[PBEsol] Rh₅PtCe₂B₂ (space group I4/mmm): cell volume per atom = 14.9 A^3/atom
[LDA] LaSi (space group Cmcm): cell volume per atom = 24.2 A^3/atom; vs expt.: LaSi (Pnma): volume 25.16 Å³/atom (diffraction)